Computed values

Q: What does r²SCAN give for LiAlW$_2$Si$_3$N$_8$ (space group P2$_1$/m)?
A: The V/N is 10.1 Å^3/atom.

Task: estimate the HSE06 result for BaRh2SnO6 (space group Cmcm).
Answer: V/N 15.3 Å^3/atom

Q: What does r²SCAN give for MgSc$_3$N$_3$ (space group I-43m)?
A: The V/N is 13.0 Å^3/atom.

Task: estimate the r²SCAN+rVV10 result for InGa$_2$Al$_2$Sb$_5$ (space group C2).
Answer: V/N 29.9 Å^3/atom

Q: What does r²SCAN+rVV10 give for orthorhombic InS (space group Pnnm)?
A: The V/N is 23.7 Å^3/atom.
Measurements on it find a volume of 23.29 Å³/atom (diffraction).

Task: estimate the r²SCANh result for Zn$_2$I$_5$Cl (space group C2/c).
Answer: V/N 40.4 Å^3/atom

Q: What does r²SCAN+rVV10 give for Cs$_2$Ba$_2$SbP (space group Cmm2)?
A: The V/N is 46.6 Å^3/atom.

Q: What does r²SCAN give for CaLa$_3$Rh$_4$O$_{14}$ (space group R-3m)?
A: The V/N is 12.7 Å^3/atom.

Q: What does r²SCAN give for Mg$_3$SnN (space group Pm-3m)?
A: The V/N is 16.6 Å^3/atom.

Q: What does r²SCAN+rVV10 give for YBiZrO$_5$ (space group R3m)?
A: The V/N is 13.1 Å^3/atom.

Task: estimate the rev-vdW-DF2 result for Pd$_5$P$_8$S$_2$ (space group P2$_1$/c).
Answer: V/N 17.4 Å^3/atom

Q: What does r²SCAN give for ZnGa$_2$GeN$_4$ (space group Pmn2$_1$)?
A: The V/N is 11.4 Å^3/atom.

Task: estimate the r²SCAN result for Tb$_8$P$_2$S$_7$ (space group P-31m).
Answer: V/N 22.9 Å^3/atom

Task: estimate the r²SCAN result for Cu$_3$TeS$_2$ (space group Imm2).
Answer: V/N 19.4 Å^3/atom

Q: What does r²SCAN give for Y$_7$O$_6$F$_9$ (space group P2/c)?
A: The V/N is 13.2 Å^3/atom.

Task: estimate the r²SCAN+U result for MnV$_2$F$_6$ (space group C2/m).
Answer: V/N 13.0 Å^3/atom

Q: What does PBEsol give for Sc$_2$InC MAX phase?
A: The V/N is 18.1 Å^3/atom.

Task: estimate the r²SCAN result for MnP-type PtSi.
Answer: V/N 15.1 Å^3/atom
As measured, it has a volume of 14.79 Å³/atom (diffraction).

Q: What does r²SCAN give for Ag$_3$Sn$_2$Si$_3$P$_6$ (space group I-43m)?
A: The V/N is 20.1 Å^3/atom.
When it is measured, the volume is 19.60 Å³/atom (diffraction).

Task: estimate the r²SCAN result for HfZr$_2$N$_4$ (space group R-3m).
Answer: V/N 12.2 Å^3/atom

Task: estimate the r²SCAN result for Au$_5$Zn$_4$Al (space group P4/mmm).
Answer: V/N 15.7 Å^3/atom

Task: estimate the r²SCAN+rVV10 result for Ag2Sn2Te3 (space group R-3m).
Answer: V/N 28.5 Å^3/atom

Task: estimate the r²SCAN result for BaZr$_2$CoNiBiSb$_2$ (space group P3m1).
Answer: V/N 24.4 Å^3/atom

Task: estimate the HSE06 result for Li$_2$ScMgSnSb (space group R3m).
Answer: V/N 22.5 Å^3/atom